Within HSE06 hybrid DFT, a neutral palladium-on-selenium antisite in padmaite (BiPdSe) (24 atoms/cell) is found to have a density of states within about 0.4 eV of the Fermi energy of 0.328 states/eV per atom.
Within r2SCAN meta-GGA, the (1 0 0) surface of FeCd4OSe4 [I-4, No. 82] (d_slab = 4.5 Å) is found to have a surface energy of 0.6 J/m^2.
W substituting for Ta in L12 TaCo3 [Pm-3m] (1 in 8) was studied in DFT (PBEsol), where its ΔE_sub equals 0.6 eV.
A mercury-on-cadmium substitution in stannite-type SnCdCu2Te4 (on 1 of 4 sublattice sites) was studied in PBEsol+D3(BJ) (remark: doubtful: it includes the strain energy of another functional's geometry), where its ΔE_sub equals 0.3 eV.
Ti3GeC [Cmcm, No. 63] was studied in SevenNet-l3i5 (machine-learned potential) (remark: without LO-TO splitting), where its highest Γ-point phonon frequency equals 561 cm-1.
A manganese-on-phosphorus substitution in Cu2AgPS4 [Pmn21, No. 31] (on 1 of 4 sublattice sites) was studied in r2SCAN+rVV10, where its net spin magnetic moment per cell equals 2 μB and its highest spin moment of any atom equals 2.639 μB.
Within r2SCAN meta-GGA, RbMnP [P4/nmm] is found to have a highest spin moment of any atom of 2.312 μB. When it is measured, the ordered moment is 3.87 μB (powder, for Mn, 12.5 K, neutron diffraction).
LaCaAsSe [R3m, No. 160] was studied in DFT-LDA (remark: doubtful: it includes the strain energy of another functional's geometry), where its formation enthalpy equals -1.7 eV per atom.
Within HSE06 hybrid DFT, Cu3Na2Ge4O12 [P-1, No. 2] (remark: not the ground state; doubtful: this method may have relaxed the cell to another structure than the given one) is found to have a calculated max. energy gap near EF of 3.713 eV and a calculated highest occupied to lowest unoccupied eigenvalue gap of 3.713 eV.
Within WC, kesterite copper zinc tin selenide [I-4, No. 82] is found to have a calculated highest occupied to lowest unoccupied eigenvalue gap of 0.032 eV.
Within DFT (PBEsol), the (1 0 1) surface of lanthanum chromium phosphide (LaCr2P2) [I4/mmm, No. 139] (d_slab = 7.1 Å) is found to have a surface energy of 1.7 J/m^2.
Within r2SCAN meta-GGA, the (1 0 0) surface of NbPt6Ni2 intermetallic [C2/m, No. 12] (d_slab = 22.0 Å) is found to have a density of states within about 0.2 eV of the Fermi energy of 0.875 states/eV per atom.